triclinic ScZr3N5 in P-1, triclinic by r2SCAN+rVV10 => calculated band gap 1.2 eV
orthorhombic Fe3Pd2Pt in Cmmm, orthorhombic by r2SCAN => largest atomic moment 3.29 μB, magnetisation 1.50 T, size of the spin polarisation at Fermi level 60 %, lead of parallel spins over the best other order 67 meV per magnetic atom
CaSiO3 in P21/m by r2SCAN => shear modulus 56 GPa, Young's modulus 142 GPa
trigonal Co3Ni3C in P-3m1, trigonal, double counting: fixed, bands: r2scan, kelvin: 600 by r2SCAN+DMFT at 600 K with a fixed double counting, paramagnetic => paramagnet's gap by DMFT 0.0 eV, paramagnet's largest lasting local moment along one axis by DMFT 0.70 μB, largest instantaneous local moment along one axis by DMFT 1.57 μB
Li8Mn3Ti4O15 in Cmc21 by r2SCAN+U => volume 10 Å³/atom
Co7Fe2Si3O16 in R3m by r2SCAN => calculated band gap 0.5 eV
triclinic CuZn9O10 in P1, triclinic by r2SCAN+U+rVV10 => volume 12 Å³/atom
cubic HoIr3B in Pm-3m, cubic by PBEsol => bulk modulus 246 GPa
Fe3TiN4 in I-42m by r2SCAN => shear modulus 61 GPa, Young's modulus 162 GPa
tetragonal ZnV2OTe2 in I-4m2, tetragonal by a test of r2SCAN+rVV10's magnetic order (no splitting calculated) (remark: not an altermagnet) => mean altermagnetic splitting in HSE06 0.000 eV
orthorhombic Cs2AgVS4 in Fddd, orthorhombic by HSE06 => volume 32 Å³/atom [observed: volume 30.87 Å³/atom (diffraction)]
monoclinic ScVWO7 in Cm, monoclinic by r2SCAN+rVV10 => density 4.99 g/cm³, energy above competing phases 63 meV/atom, cohesive energy 6.53 eV/atom